Simulation summary

monoclinic HfNb2TiO8 in Pm, #6, F atom occupying an O lattice site (FO) (site 4 of 8), 1 of 16 replaced by HSE06 (remark: doubtful: it includes the strain energy of another functional's geometry) → substitutional energy 0.89 eV
Fe3Pt4PdNi4 in Pm, neutral Fe vacancy (next to 5 Ni and 7 Pt), 24-atom cell by r2SCAN → density of states within about 0.4 eV of the Fermi energy 0.592 states/eV per atom, spin polarization ratio near the Fermi energy -42.52 %, cell spin magnetic moment 26.54 μB, largest local spin magnetic moment μ_spin 3.368 μB
Fe2Co3Ni2, (100)-oriented film, thickness ≈ 8 Å, indices referred to the ordered cell, Mn substituted for the outermost Fe by PBEsol → density of states within about 0.2 eV of the Fermi energy 1.169 states/eV per atom, spin polarization ratio near the Fermi energy -68.61 %, largest local spin magnetic moment μ_spin 3.776 μB
tetragonal Fe3Al5 in P4/mmm, #123, neutral Fe vacancy (VFe) (site 1 of 2), 32-atom host supercell by PBEsol (remark: doubtful) → density of states within about 0.4 eV of the Fermi energy 0.803 states/eV per atom, cell spin magnetic moment 1.355 μB, largest local spin magnetic moment μ_spin 0.183 μB
orthorhombic MgNiIn(100) surface in Pnma, #62, 17.0 Å slab by HSE06 (remark: doubtful: it includes the strain energy of another functional's geometry) → surface energy σ 1.12 J/m^2
tetragonal Ti2IrRh9 in P4/mmm, #123, neutral Ti vacancy (VTi), 48-atom host supercell by r2SCAN → density of states within about 0.4 eV of the Fermi energy 0.914 states/eV per atom
orthorhombic GeAs2 in Pbam, #55, two-dimensional crystal, 1 monolayer by LDA → electron effective mass m* 0.20 m0
wurtzite-stannite Cu2CdGeSe4 by HSE06 → cell parameter a 8.137 Å, length of lattice vector b 6.933 Å, unit-cell parameter c 6.645 Å, ρ 5.564 g/cc, mean NN distance 2.426 Å, minimum distance between any two atoms 2.380 Å [experiment: a = 8.097, b = 6.893, c = 6.626 Å (diffraction, on the paper's own axes), density = 5.638 g/cm³ (β, orthorhombic)]
monoclinic Zn4In4PO9 in Cm, #8, distant dopant pair by PET-OMat-S (machine-learned potential) → binding energy E_b of the defect pair (negative for attraction) -0.640 eV
monoclinic Sc4N2Se3 in C2/m, #12 by HSE06 → computed width of the largest electronic gap close to E_F 2.245 eV, computed HOMO-LUMO gap 2.245 eV
hexagonal SrHOBr in P6_3mc, #186, Cl atom occupying an O lattice site (ClO), 1 of 8 replaced by PBEsol+D3 → cell spin magnetic moment 1 μB
hexagonal LaFe2Ga9 in P6/mmm, #191, neutral native Ga interstitial (Ga(i)), 24-atom simulation cell, with respect to the elemental phases by PBEsol → defect formation energy 1.43 eV